DFT results

RuCs₂O₂Cl₄ [I4/mmm] by r²SCAN → calculated minimum vertical band gap 1.692 eV
IrSiTe [P21/c], (100) surface, 11.5 Å film by revTPSS → calculated minimum vertical band gap 0.538 eV
alpha-cristobalite SiO2 [P41212], (001) surface, 7.0 Å film by HSE06 → calculated minimum vertical band gap 5.416 eV; vs measured: bulk SiO2 (P42/mnm): optical gap 8.75 eV (single crystal, 290 K, optical absorption threshold)
NaGeSb [P63mc], (10-10) surface, 7.0 Å film by HSE06 → calculated minimum vertical band gap 1.132 eV
Bi2Sb4Se4Te5 [Cm] by N12 → calculated minimum vertical band gap 0.156 eV
Zn₃CdSe₂Te₂ (112̄0) [R3m], 10.5 Å thick by HSE06 → calculated minimum vertical band gap 2.321 eV
PbKF₂Br (110) [Cmcm], 10.8 Å thick by N12-SX → calculated minimum vertical band gap 4.966 eV
ScIn3AlN5 [Imm2], (100) surface, 3.4 Å film by HSE06 → calculated minimum vertical band gap 2.024 eV